| crystal | space group | system | lab value | method | calculated energy band gap [eV] |
|---|---|---|---|---|---|
| MgZnO2 | P-6m2 | +1.6% uniaxial strain along [0001], other dimensions held | MgZnO2 (alloy, P63mc): band gap 4.5 eV (film) | HSE06@PBE | 3.00 |
| Hf1 O3 Zn1 | R3c | - | - | HSE06@PBE | 5.42 |
| La2 Mg1 O6 Ti1 | R-3 | - | - | r2SCAN+rVV10 | 3.61 |
| α-SnCN2H5I3 | Amm2 | - | - | revPBE | 0.58 |
| CoAl2O4 spinel | - | biaxially strained by +1.2% in the (001) plane | CoAl2O4 (Fd-3m): band gap 3.9 eV (powder, nanostructure, diffuse reflectance) | PBE+U | 3.84 |
| C2Si | P3m1 | - | - | GW (G₀W₀@LDA) | 2.21 |
| Al1 As6 Ga2 In3 | Cm | with the lattice vectors of In3Ga2AlSb6 | - | DFT-PBEsol | 0.00 |
| O4 Sn1 Ti1 | P-3m1 | - | - | DFT (r2SCAN) | 3.12 |